{"compound": "BeSe₂Te₃Zn₄", "space_group": "No. 8", "system": "pressurized to 3 GPa", "method": "N12", "volume [Å³/atom]": 23.3}
{"compound": "Au₄Ga₃Hf₄In", "space_group": "No. 215", "system": "pressurized to 4 GPa", "method": "hybrid DFT (HSE06)", "volume [Å³/atom]": 20.1}
{"compound": "TiAlSi", "space_group": "Cmcm", "method": "DFT (LDA)", "volume [Å³/atom]": 14.3}
{"compound": "InMgPdRu", "space_group": "No. 216", "system": "-2.4% (111) biaxial strain", "method": "DFT (r2SCAN)", "volume [Å³/atom]": 15.5}
{"compound": "ordered ZnSe₀.₅Te₀.₅", "space_group": "No. 115", "method": "DFT (r2SCAN)", "volume [Å³/atom]": 25.6}
{"compound": "Ba₂CuO₃", "space_group": "No. 71", "system": "-0.75% (001) biaxial strain", "method": "hybrid DFT (HSE06)", "volume [Å³/atom]": 16.8}
{"compound": "As₂CuMgY", "space_group": "No. 8", "method": "MACE-MPA-0 (machine-learned potential)", "volume [Å³/atom]": 20.8}
{"compound": "C₂HfSc₃Sn₂", "space_group": "No. 156", "method": "DFT-PBEsol", "volume [Å³/atom]": 17.5}
{"compound": "LaMgNO", "space_group": "No. 26", "method": "DFT (r2SCAN)", "volume [Å³/atom]": 16.3}
{"compound": "Cu₂O", "space_group": "No. 224", "system": "+3% (110) biaxial strain", "method": "DFT (r2SCAN)", "volume [Å³/atom]": 12.8, "measured": "unstrained Cu2O (Pn-3m): volume 12.97 Å³/atom (diffraction)"}
{"compound": "GeH₃Na", "space_group": "No. 11", "method": "DFT (LDA)", "volume [Å³/atom]": 12.4}
{"compound": "Sn2GeSi5", "space_group": "Pmm2", "method": "DFT (r2SCAN)", "volume [Å³/atom]": 23.7}
{"compound": "Rb2TeSOF4", "space_group": "Cm", "method": "OFR2", "volume [Å³/atom]": 19.5}
{"compound": "CInZr₂", "space_group": "No. 160", "method": "r2SCAN+rVV10", "volume [Å³/atom]": 18.2}
{"compound": "β-BeO", "system": "+2.4% (001) biaxial strain", "method": "Tersoff (force field)", "volume [Å³/atom]": 8.3, "measured": "unstrained BeO (P42/mnm): volume 6.97 Å³/atom (diffraction)"}
{"compound": "Al₄NbRh₂Ru₄Ti", "space_group": "No. 12", "method": "HISS", "volume [Å³/atom]": 13.6}
{"compound": "NiP₂Ta", "space_group": "No. 194", "method": "DFT-PBEsol", "volume [Å³/atom]": 13.7}
{"compound": "Pb₃SSe₂", "space_group": "No. 15", "method": "hybrid DFT (HSE06)", "volume [Å³/atom]": 28.5}
{"compound": "AlN₅Sc₂Y₂", "space_group": "No. 71", "method": "DFT-PBEsol", "volume [Å³/atom]": 12.1}
{"compound": "NiZn", "space_group": "No. 166", "method": "PET-OMat-S (machine-learned potential)", "volume [Å³/atom]": 12.9, "measured": "NiZn (Pm-3m): volume 12.30 Å³/atom (diffraction)"}
{"compound": "Al₂PtYZn", "space_group": "No. 107", "method": "PET-MAD-S 1.6 (machine-learned potential)", "volume [Å³/atom]": 18.4}
{"compound": "Al₂Ga₃NSb₄", "space_group": "No. 160", "method": "PET-OMAD-S (machine-learned potential)", "volume [Å³/atom]": 25.2}
{"compound": "ordered Mg₀.₅Zn₀.₅O", "space_group": "No. 12", "system": "pressurized to 10 GPa", "method": "DFT (r2SCAN)", "volume [Å³/atom]": 9.1}
{"compound": "Cl₆W", "space_group": "No. 148", "method": "rev-vdW-DF2", "volume [Å³/atom]": 24.9, "measured": "volume 25.50 Å³/atom (diffraction)"}